Calculated properties

With PBE, we obtain for Co₃PtGeSi₃ (Pm) (remark: doubtful) a mean density of states in a window of roughly ±0.2 eV centred on E_F of 0.329 states/eV per atom. Calculations on Sr₂NbTiO₆ (P4/mmm) (under +2.25% shear between [110] and [001]) with optB88-vdW yield a mean density of states in a window of roughly ±0.2 eV centred on E_F of 0.201 states/eV per atom, an elastic strain energy of 1.827 meV/atom and a τ of 2.014 GPa. Calculations on InNaO (P4/mmm) (biaxial ε_∥ = +2.4%, (001) plane) with WC yield a mean density of states in a window of roughly ±0.2 eV centred on E_F of 0.224 states/eV per atom and an average Fermi velocity of 5.338 10⁵ m/s. Experiment gives Ni (Fm-3m) an ordered moment of 0.6 μB (for Ni, reduced to saturation at 0 K). Calculations on fcc Ni with revPBE yield a mean density of states in a window of roughly ±0.2 eV centred on E_F of 1.730 states/eV per atom, an average Fermi velocity of 2.791 10⁵ m/s, a spin polarisation of the electronic states near the Fermi level of -79.91 % and a largest single-site spin moment (m_max) of 0.673 Bohr magnetons. With AM05, we obtain for Ag₂Cu₃NiSn₂ (Pm) (-3.6% equibiaxial strain in (001), other strain components zero) a mean density of states in a window of roughly ±0.2 eV centred on E_F of 0.320 states/eV per atom. In the lab, unstrained Fe2O3 (α, corundum, R-3c) shows an ordered moment of 5 μB (for Fe, approximate, neutron diffraction). With r²SCAN, we obtain for Fe2O3 (R-3c) (-1% biaxial strain in the (0001) plane) a mean density of states in a window of roughly ±0.2 eV centred on E_F of 0.267 states/eV per atom, a spin polarisation of the electronic states near the Fermi level of -100 % and a largest single-site spin moment (m_max) of 0.962 Bohr magnetons. Calculations on Ta₂TiVC₄ (P2/m) (+2% equibiaxial strain in (010), other strain components zero) with rev-vdW-DF2 yield a mean density of states in a window of roughly ±0.2 eV centred on E_F of 0.416 states/eV per atom. With LDA, we obtain for Ta₂ZnPb (Pmmm) a mean density of states in a window of roughly ±0.2 eV centred on E_F of 0.596 states/eV per atom. Calculations on CrFeB₈ (P2/m) with LDA yield a mean density of states in a window of roughly ±0.2 eV centred on E_F of 0.213 states/eV per atom. Calculations on Te (Pm-3m) (+3.38% shear strain between [100] and [001]) with PBE yield a mean density of states in a window of roughly ±0.2 eV centred on E_F of 0.588 states/eV per atom, an average Fermi velocity of 15.41 10⁵ m/s, an elastic strain energy of 0.470 meV/atom and a τ of 0.164 GPa. Calculations on AgAuSn8 (C222) (on the lattice of NiAuSn8) with PBE yield a mean density of states in a window of roughly ±0.2 eV centred on E_F of 0.455 states/eV per atom. Calculations on CrTaS₄ (P-6m2) (1 GPa) with rev-vdW-DF2 yield a mean density of states in a window of roughly ±0.2 eV centred on E_F of 0.434 states/eV per atom. With PBE, we obtain for MgTiSc2 (Pmm2) (at 8 GPa) a mean density of states in a window of roughly ±0.2 eV centred on E_F of 1.476 states/eV per atom. Calculations on WC-type MoN with rSCAN yield a mean density of states in a window of roughly ±0.2 eV centred on E_F of 0.539 states/eV per atom and an average Fermi velocity of 6.362 10⁵ m/s. With PBEsol, we obtain for B2 MgGd (Pm-3m) (remark: doubtful) a mean density of states in a window of roughly ±0.2 eV centred on E_F of 1.178 states/eV per atom and a spin polarisation of the electronic states near the Fermi level of -15.23 %. Calculations on rock-salt ScSb (Fm-3m) with LDA yield a mean density of states in a window of roughly ±0.2 eV centred on E_F of 0.184 states/eV per atom, an average Fermi velocity of 6.956 10⁵ m/s, a Hill-averaged shear modulus G_H of 40.69 GPa, a Hill-averaged Young's modulus of 104.1 GPa, a second-order elastic constant C11 of 186.3 GPa and a second-order elastic constant C12 of 24.36 GPa.